Computed values

compound, space group, system, theory, remark, result, measured
chromium antimonide, "Cmcm, No. 63", -, PET-OMat-S (machine-learned potential), -, atomic volume 21 Å3/atom, CrSb (P63/mmc): volume 19.88 Å³/atom (diffraction)
rutile WO2, P42/mnm, -, GGA-PBEsol, -, density 10.95 g/cm3; avg. NN distance r_NN 1.962 Å; a 4.951 Å; unit-cell edge length c 2.670 Å; average W-site bond length (6 nearest neighbors) 2.012 Å, "WO2 (monoclinic, P21/c): density 10.8 g/cm³ (298 K)"
W3Ag, "P2/m, No. 10", +3% (010) biaxial strain, EAM (force field), -, atomic volume 17 Å3/atom, -
Na3Ca2Cl7, I4/mmm, -, LDA, -, calculated min. direct gap 3.532 eV, -
zincblende mercury telluride, -, -, PET-OMat-S (machine-learned potential), -, modulus of rigidity (Hill average) 17.59 GPa; Young's modulus E in the Hill approximation 45.34 GPa; relative energy vs. the P3221 polymorph -45.99 meV atom⁻¹; polycrystalline Poisson's ratio ν (Hill average) 0.289; polycrystalline P-wave velocity 2.839 km s⁻¹; S-wave velocity of the polycrystalline material 1.547 km s⁻¹, "shear modulus 14.7 GPa, Young's modulus 39.4 GPa (290 K, Hill average from single-crystal stiffnesses), Poisson's ratio 0.344 (isotropic average of measured elastic constants), longitudinal speed of sound 2.76 km/s (298 K)"
Ti4TaNb2Al9, Pmmm, "+3% biaxial strain in the (010) plane, other dimensions held", GGA-PBEsol, -, average DOS within approximately ±0.4 eV of the Fermi level 0.633 states/eV per atom, -
ordered Ta0.2Nb0.8N, "Cm, No. 8", -, r²SCAN, -, atomic volume 11 Å3/atom, -
MoSSe, -, "2D form, same cell size and shape as GeSSe", GGA-PBE, doubtful, average DOS within approximately ±0.2 eV of the Fermi level 0.399 states/eV per atom, -
β-quartz silica, -, +2% (10-10) biaxial strain, r²SCAN, -, unit-cell edge length c 5.655 Å; density 2.388 g/cm3; avg. NN distance r_NN 1.616 Å; shortest Si–X distance (X in the first shell) 1.614 Å; largest Si–ligand distance in the first coordination shell 1.622 Å; out-of-plane strain ε_⊥ for the (10-10) orientation -2.074 %, "unstrained SiO2 (high quartz (hexagonal, called α in source), P6222): density 2.533 g/cm³ (high-temperature form); unstrained SiO2 (β-quartz, P6222): a = 5.01, c = 5.47 Å (high-temperature phase)"
HfSnS4, -, "2D form, same cell size and shape as HfSnSe4", HSE06, -, electron affinity χ 6.1 eV, -
AlMoN2, "P-3m1, No. 164", P = 1.5 GPa, GGA-PBE, -, atomic volume 9 Å3/atom, -
In3Ga2AlP6, P3m1, +1.2% biaxial strain in the (0001) plane, GFN1-xTB (tight binding), -, elastic strain energy 2.824 meV atom⁻¹; mean in-plane stress σ_∥ (positive = tensile) 1.548 GPa, -
BiSbTe3, "R3m, No. 160", +1.5% shear deformation between [11-20] and [1-100], PBE+D3(BJ), -, avg. NN distance r_NN 3.055 Å; shortest Bi–X distance (X in the first shell) 3.057 Å; largest Bi–ligand distance in the first coordination shell 3.240 Å, -
MgTi2O4, Fd-3m, +1% biaxial strain in the (001) plane, r²SCAN, -, magnetic moment per atom 0.3 μB/atom, -
ilmenite (TiFeO3), -, +3% (0001) biaxial strain, GGA-PBE, -, average DOS within approximately ±0.2 eV of the Fermi level 0.386 states/eV per atom; spin polarization around the Fermi energy -100 %; largest atomic spin magnetic moment 3.549 μB; elastic strain energy 17.98 meV atom⁻¹; mean in-plane stress σ_∥ (positive = tensile) 9.347 GPa, "unstrained TiFeO3 (R-3): ordered moment 4 μB (for Fe, approximate, neutron diffraction)"
TaNbN2, P-6m2, +3% biaxial strain in the (11-20) plane, GGA-PBE, without LO-TO splitting, ω_max(Γ) 587 1/cm, -
paraelectric LiNbO3, R-3c, -, GGA-PBE, doubtful: it includes the strain energy of another functional's geometry, ΔE_f -2.5 eV atom⁻¹, "LiNbO3 (hexagonal, R3c): formation enthalpy -1365.2 kJ/mol (298 K)"
ordered Hg0.2Mg0.8Te, "I-4, No. 82", -, GGA-PBEsol, -, electron effective mass 0.16 m0, -
SnPt2S3Se3, P3m1, "+1.5% uniaxial strain along [11-20], other dimensions held", PBE0@PBE, -, calculated band gap 1.5 eV, -
PbMn2GeO6, "P4mm, No. 99", -, LDA, -, ΔE_f -1.6 eV atom⁻¹, -
MgSn5O6, "Cm, No. 8", -, r2SCAN+D3(BJ), -, hole eff. mass (directional harmonic avg.) 0.783 m0, -
D019 yttrium trialuminide, -, -1.2% (0001) biaxial strain, PET-OMAD-S (machine-learned potential), -, elastic strain energy 2.008 meV atom⁻¹; mean in-plane stress σ_∥ (positive = tensile) -1.419 GPa, -
In3As2Sb, P3m1, -, SevenNet-l3i5 (machine-learned potential), -, atomic volume 32 Å3/atom, -
4H-silicon carbide, "P63mc, No. 186", +1% (11-20) biaxial strain, GGA-PBE, -, atomic volume 11 Å3/atom, unstrained SiC (R3m): volume 10.33 Å³/atom (diffraction)
Ta2S5, "I4/mmm, No. 139", -, MACE-MPA-0 (machine-learned potential), -, lowest ω_opt(Γ) (< 0 if imaginary) -96.86 1/cm, -
ordered In0.8Al0.2P, "R3m, No. 160", +2.4% (10-10) biaxial strain, GGA-PBEsol, -, hole eff. mass (directional harmonic avg.) 0.123 m0, -
TaTiC2, "P4/mmm, No. 123", uniaxial strain ∥ [100]: +1.6%, GGA-PBE, -, atomic volume 11 Å3/atom, -
TaTiSi2, Cmmm, -0.8% biaxial strain in the (010) plane, PET-OMAD-S (machine-learned potential), -, lowest ω_opt(Γ) (< 0 if imaginary) -67.17 1/cm, -
ordered Ge0.25Si0.75O2, "P3, No. 143", uniaxial strain ∥ [0001]: +1.6%, GGA-PBEsol, -, a 5.036 Å; unit-cell edge length c 8.896 Å; density 2.421 g/cm3; avg. NN distance r_NN 1.632 Å; shortest O–X distance (X in the first shell) 1.619 Å; largest O–ligand distance in the first coordination shell 1.742 Å, -
Pd3Sn, "P-6m2, No. 187", "+2.4% (0001) biaxial strain, out-of-plane dimension fixed", revTPSS, -, Fermi velocity averaged over the Fermi surface 3.952 10⁵ m/s, -
Li3SrAlTe4, "P-43m, No. 215", -, PET-OMat-S (machine-learned potential), -, atomic volume 32 Å3/atom, -
TiSiO4, F-43m, -, B3LYP, -, calculated min. direct gap 6.144 eV, -